Computed values

| Compound | Symmetry | Case | Theory | Remark | Result | experiment |
|---|---|---|---|---|---|---|
| hcp Pb | P63/mmc | - | PBE | - | cell parameter a 3.539 Å; unit-cell parameter c 5.844 Å; ρ_calc 10.86 g/cc; avg. NN distance r_NN 3.539 Å; shortest nearest-neighbor distance 3.539 Å | a = 3.48, c = 5.59 Å (diffraction); Pb (Fm-3m): density 11340 kg/m³, or 11.34 g/cm³ (sheet) |
| tetragonal TlInSe2 | I4/mcm | Sn substituting for In, 1 in 8 | r2SCAN | - | cell parameter a 8.172 Å; unit-cell parameter c 6.935 Å; ⟨d⟩ from the doped site to its 4 NNs 2.717 Å; ΔV_atom/V_atom 0.265 % | - |
| SnSiS2Se2 | Pm | - | PBE+D3(BJ) | - | cell parameter a 5.916 Å; unit cell dimension b 3.553 Å; unit-cell parameter c 6.213 Å | - |
| ordered Hf0.5Ti0.5Si2 | F222, orthorhombic | - | PBEsol | - | cell parameter a 4.891 Å; unit cell dimension b 8.376 Å; unit-cell parameter c 8.683 Å | - |
| MgAg3 | I4/mmm | Cd substituting for Mg, 1 in 8 | PBEsol | - | cell parameter a 4.082 Å; unit-cell parameter c 8.159 Å; ⟨d⟩ from the doped site to its 12 NNs 2.901 Å; ΔV_atom/V_atom 0.306 % | - |
| O3-LiCoO2 | - | - | PBE | - | cell parameter a 2.848 Å; unit-cell parameter c 14.01 Å | a = 2.813, c = 14.042 Å (powder, hydrothermal, 200 C, 150 nm platelets, XRD) |
| HfW2TiO8 | Cmmm | F substituting for O (next to 1 Hf and 2 W), 1 in 16 | r2SCAN | - | cell parameter a 6.649 Å; unit cell dimension b 6.998 Å; unit-cell parameter c 5.933 Å; ⟨d⟩ from the doped site to its 3 NNs 2.324 Å; ΔV_atom/V_atom 1.300 % | - |
| FeCoPdNi | Pmmm, orthorhombic | - | PBEsol | - | cell parameter a 3.561 Å; unit cell dimension b 3.580 Å; unit-cell parameter c 3.691 Å | - |
| TiCoCuAl | P4mm | - | PBEsol | - | cell parameter a 2.810 Å; unit-cell parameter c 6.434 Å; ρ_calc 6.452 g/cc; avg. NN distance r_NN 2.498 Å; shortest nearest-neighbor distance 2.475 Å | - |
| TaAsO5 | P4/nmm, tetragonal | - | PBE | - | cell parameter a 6.817 Å; unit-cell parameter c 3.990 Å | - |
| LiBaP | P-62m, hexagonal | - | PBEsol | - | cell parameter a 7.553 Å; unit-cell parameter c 4.522 Å | - |
| NiTiTa2O8 | Imm2 | Mo substituting for Ta (site 2 of 2), 1 in 6 | PBE | - | cell parameter a 6.676 Å; unit cell dimension b 6.690 Å; unit-cell parameter c 6.039 Å; ⟨d⟩ from the doped site to its 6 NNs 1.979 Å; ΔV_atom/V_atom -0.899 % | - |
| ordered Hf0.5Ti0.5O2 | I4_1md, tetragonal | - | PBEsol | - | cell parameter a 6.658 Å; unit-cell parameter c 6.144 Å; ρ_calc 7.082 g/cc; avg. NN distance r_NN 1.965 Å; mean bond length at the Hf site for 6-fold coordination 2.063 Å | Hf0.5Ti0.5O2 (Pbcn): density 7.21 g/cm³ |
| CdI2-type GeI2 | P-3m1 | - | rev-vdW-DF2 | - | cell parameter a 4.244 Å; unit-cell parameter c 6.898 Å; ρ_calc 5.038 g/cc; avg. NN distance r_NN 3.018 Å; average layer-to-layer distance 6.899 Å | a = 4.245 Å (CdI2 type) |
| PtPdSi | I-4m2, tetragonal | substitutional Cu on the Pd site, 1 of 8 replaced | PBE | - | cell parameter a 4.049 Å; unit-cell parameter c 5.718 Å; ⟨d⟩ from the doped site to its 4 NNs 2.469 Å; ΔV_atom/V_atom -0.459 % | - |
| YCI | - | sheet | PBE | - | cell parameter a 3.905 Å; unit cell dimension b 7.300 Å; height difference Δz between the highest and lowest atoms 6.957 Å | - |
| Al2CS | P3m1 | Si substituting for Al (4-fold site), 1 in 18 | PBEsol | - | cell parameter a 3.430 Å; unit-cell parameter c 6.021 Å; avg. dopant–NN distance 1.793 Å; ΔV_atom/V_atom -0.465 % | - |
| SrFe2As2 | I4/mmm, tetragonal | - | PBE | doubtful | cell parameter a 3.973 Å; unit-cell parameter c 11.66 Å; ρ_calc 6.300 g/cc; avg. NN distance r_NN 2.517 Å; shortest nearest-neighbor distance 2.324 Å | a = 3.926, c = 12.375 Å (tetragonal ThCr2Si2 type, powder X-ray diffraction), density 6.098 g/cm³ (ThCr2Si2 type, single crystal, 250 K, single-crystal x-ray diffraction) |
| Ti2HfCN2 | P3m1, trigonal | substitutional Zr on the Hf site, 1 of 4 replaced | r2SCAN | - | cell parameter a 3.107 Å; unit-cell parameter c 7.555 Å; ⟨d⟩ from the doped site to its 6 NNs 2.264 Å; ΔV_atom/V_atom 0.417 % | - |
| B1 PbTe | - | substitutional Sb on the Te site, 1 of 16 replaced | PBEsol | - | cell parameter a 6.411 Å; ⟨d⟩ from the doped site to its 6 NNs 3.135 Å; ΔV_atom/V_atom -0.989 % | - |
| BaTiO3 | Amm2 | Sr substituting for Ba, 1 in 6 | PBEsol | - | cell parameter a 3.951 Å; unit cell dimension b 5.651 Å; unit-cell parameter c 5.672 Å; ⟨d⟩ from the doped site to its 12 NNs 2.793 Å; ΔV_atom/V_atom -1.409 % | - |
| ordered Ga0.75Al0.25As | P-4m2, tetragonal | substitutional Fe on the Ga site (site 2 of 2), 1-in-12 doping, with +1% equibiaxial strain parallel to (001) | PBEsol | - | cell parameter a 4.066 Å; unit-cell parameter c 11.12 Å; ⟨d⟩ from the doped site to its 4 NNs 2.369 Å; ΔV_atom/V_atom -0.245 % | - |
| PdTa2Se5 | - | sheet | PBEsol | - | cell parameter a 3.474 Å; unit cell dimension b 15.71 Å; height difference Δz between the highest and lowest atoms 4.784 Å | - |
| PdTe2 | Pa-3, cubic | substitutional Cu on the Pd site, 1 of 8 replaced | PBEsol | - | cell parameter a 6.560 Å; ⟨d⟩ from the doped site to its 6 NNs 2.695 Å; ΔV_atom/V_atom -0.235 % | - |